Simulation summary

LiRb2SbCl6 (Fm-3m) | r²SCAN | B$_0$: 24 GPa
La$_3$Th$_3$Si$_4$ (Amm2, No. 38), (1 1 3)-oriented surface | r²SCAN | γ$_{surf}$: 1.1 J/m2
BaLaMgRuO$_6$ (I-4, No. 82) | r2SCAN+rVV10 | largest local moment: 1.53 μB | μ_0M_s: 0.00 T | energy of the lowest non-ferromagnetic order relative to the ferromagnetic state: -34 meV per magnetic atom
LaRuSi2 (P21/m), pH: 0 | a Pourbaix diagram (r2SCAN, with tabulated energies of ions and oxides) | aqueous decomposition free energy ΔG$_{pbx}$ at 0 V and pH 0: 3.02 eV atom⁻¹ | mole fraction of constituent elements other than O and H leached or evolved as gas at 0 V, pH 0: 75 % | volume ratio of oxygen-containing solid products to the parent phase at pH 0 and 0 V: 0.0